Computed values

At the DFT-r2SCAN level, rhombohedral Cd2 Mg2 Te5 Zn1 in R3m shows a density of states N(E) averaged over approximately E$_{F}$ ± 0.2 eV of 0.289 states/eV per atom.

According to DFT-r2SCAN, rhombohedral Pr1 Rb1 Se2 in R$\bar{3}$m (pressurized to 0.5 GPa) (remark: doubtful) has a density of states N(E) averaged over approximately E$_{F}$ ± 0.2 eV of 0.800 states/eV per atom.

According to HLE17, monoclinic Cd1 I4 Nb1 in C2/m has a density of states N(E) averaged over approximately E$_{F}$ ± 0.2 eV of 0.924 states/eV per atom.

According to mBEEF, cubic C1 Ru6 Ti2 in Fm$\bar{3}$m has a density of states N(E) averaged over approximately E$_{F}$ ± 0.2 eV of 0.814 states/eV per atom.

At the BEEF-vdW level, Ta6PdPt in Pm-3 (-1.6% uniaxial strain along [111]) shows a density of states N(E) averaged over approximately E$_{F}$ ± 0.2 eV of 1.065 states/eV per atom, an E$_{strain}$ of 2.784 meV per atom and a uniaxial stress (tension positive) of -3.144 GPa.

At the vdW-DF-C09 level, orthorhombic Co1 Ni1 Zr2 in Amm2 shows a density of states N(E) averaged over approximately E$_{F}$ ± 0.2 eV of 0.845 states/eV per atom and an average electron speed at the Fermi level of 3.019 10⁵ m/s.

According to DFT-r2SCAN, CoPtAg2Al4 in P4mm has a density of states N(E) averaged over approximately E$_{F}$ ± 0.2 eV of 0.234 states/eV per atom, a spin polarization around the Fermi energy of 4.68 %, an arithmetic mean of the Voigt and Reuss shear moduli of 48.80 GPa, a VRH Young's modulus of 130.5 GPa, an elastic modulus C$_{11}$ of 190.6 GPa and an elastic modulus C$_{12}$ of 99.81 GPa.

At the DFT-r2SCAN level, MnP-type NiSi in Pnma (+5.4% shear strain between [001] and [100]) shows a density of states N(E) averaged over approximately E$_{F}$ ± 0.2 eV of 0.263 states/eV per atom, an E$_{strain}$ of 15.85 meV per atom and a tangential stress of 7.823 GPa.

At the DFT (LDA) level, tetragonal Hg2 S2 Sn1 Te1 in I4/mmm (pressurized to 4.5 GPa) shows a density of states N(E) averaged over approximately E$_{F}$ ± 0.2 eV of 0.302 states/eV per atom.

At the DFT (LDA) level, tetragonal Au4 Mn1 Ti1 Zn2 in P4/mmm shows a density of states N(E) averaged over approximately E$_{F}$ ± 0.2 eV of 0.592 states/eV per atom, a spin polarization around the Fermi energy of -4.43 % and a maximum local spin moment of 3.965 μB.

According to rMS-RPBEl, orthorhombic Co1 Pd1 in Pmma has a density of states N(E) averaged over approximately E$_{F}$ ± 0.2 eV of 0.712 states/eV per atom, an average electron speed at the Fermi level of 3.686 10⁵ m/s, a spin polarization around the Fermi energy of -62.33 % and a maximum local spin moment of 2.069 μB. As measured, Co1 Pd1 (alloy, Fm-3m) has an ordered moment of 2 μB (for Co, neutron diffuse scattering).

According to mBEEF, InBiS2 in C2/c has a density of states N(E) averaged over approximately E$_{F}$ ± 0.2 eV of 0.151 states/eV per atom.